{"compound": "Sc2ReTc3 intermetallic", "space_group": "P6_3/mmc", "method": "r2SCAN meta-GGA", "formation energy per atom [eV per atom]": -0.33}
{"compound": "PbCdCl4", "space_group": "I41/a", "method": "r2SCAN+rVV10", "crystal density [g/cm3]": 4.79, "decomposition energy ΔEd (compound minus competing phases) [meV/atom]": 35, "cohesive energy [eV per atom]": 3.03}
{"compound": "LiAsP2O7", "space_group": "P1", "method": "r2SCAN meta-GGA", "mean atomic volume [Å³ per atom]": 12.0}
{"compound": "antiperovskite CoNi3N", "method": "r2SCAN meta-GGA", "maximum on-site magnetic moment [Bohr magnetons]": 2.07, "volume magnetization μ0M [T]": 0.72, "absolute value of the spin polarization at EF [%]": 69, "energy of the lowest non-ferromagnetic order relative to the ferromagnetic state [meV per magnetic atom]": 104}
{"compound": "Hf2CS MAX phase", "space_group": "P6_3/mmc", "method": "DFT (PBEsol)", "relative temperature coefficient of the electron-phonon resistivity, d(ln ρ)/dT, at 300 K [% per K]": 0.42}
{"compound": "Tl4ZnBr2Cl4", "space_group": "Pmn2_1", "method": "r2SCAN+rVV10", "formation energy per atom [eV per atom]": -1.19}
{"compound": "Si2P4O3F2", "space_group": "P2_1", "method": "HSE06 hybrid DFT", "calculated minimum direct band gap [eV]": 1.70}
{"compound": "lanthanum aluminum germanide", "space_group": "P6_3/mmc", "method": "r2SCAN meta-GGA", "mean atomic volume [Å³ per atom]": 23.7, "experiment": "LaAlGe (I41md): volume = 23.23 Å³/atom (diffraction)"}
{"compound": "SrMgPt intermetallic", "space_group": "Pnma", "method": "r2SCAN meta-GGA", "width of the spectral range with hyperbolic behavior [eV]": 0.00, "chroma": 14, "lightness L*": 81, "a*": -4, "b* component in CIE L*a*b* color space": 13, "minimum plasma energy over polarizations [eV]": 3.52}
{"compound": "RuRhAs2", "space_group": "Pmn21", "method": "r2SCAN meta-GGA", "mean atomic volume [Å³ per atom]": 15.4}
{"compound": "KYO2 (potassium yttrium oxide)", "space_group": "R-3m", "method": "G₀W₀@r2SCAN", "calculated Eg,dir − Eg (G0W0, no excitonic effects) [eV]": 0.07}
{"compound": "ZrOI2", "space_group": "Immm", "method": "HSE06 hybrid DFT", "calculated band-gap energy [eV]": 1.89}
{"compound": "calcium titanate", "space_group": "R3c", "method": "r2SCAN meta-GGA", "formation energy per atom [eV per atom]": -3.44, "experiment": "CaTiO3 (orthorhombic perovskite, Pnma): formation enthalpy = -1660.6 kJ/mol, or -3.4423 eV/atom (298 K)"}
{"compound": "YNiAl intermetallic", "space_group": "P-62m", "method": "r2SCAN meta-GGA", "mean atomic volume [Å³ per atom]": 18.1}
{"compound": "CsCuS2 (cesium copper sulfide)", "space_group": "Cmcm", "method": "r2SCANh", "mean atomic volume [Å³ per atom]": 33.0}
{"compound": "YPaAl2C3 (yttrium protactinium aluminum carbide)", "space_group": "Pmn2_1", "method": "r2SCAN meta-GGA", "calculated band-gap energy [eV]": 0.16}